Computed values

We ran GW (G0W0 from PBE) on InAl2P3 (space group P3m1) and found that its calculated band gap E_g is 1.93 eV.

When InScAl2O6(010) surface (space group P21/c) (slab thickness = 5.1 Å) is calculated with GGA-PBE, the ionization potential is 6.12 eV.

Experiment gives TaS2 (P63/mmc) a work function of 5.6 eV. We ran PBE+D3(BJ) on a sheet of TaS2 (space group R-3m) (3 layers) and found that its E_vac − E_F is 5.09 eV.

When Y3ScSi6N8O6 (space group Cm) is calculated with DFT-LDA, the calculated band gap E_g is 2.51 eV.

We ran vdW-DF2 on ordered Ga0.4Al0.6As (space group Imm2) and found that its E_form is -0.57 eV atom⁻¹.

When La4Mn3FeSi4 (space group I-42m) is calculated with GGA-PBE (remark: doubtful: it includes the strain energy of another functional's geometry), the mixing energy relative to LaFeSi and LaMnSi in the P4/nmm structure is 9.291 meV per atom.

When the (001) surface of Pd4Se (space group P-421c) (5.6 Å film) is calculated with GGA-PBEsol, the surface energy γ is 1.26 J m⁻².

We ran GGA-PBE on GaAlBAs3(11-20) surface (space group P3m1) (slab thickness = 9.6 Å) and found that its ionization potential is 4.96 eV.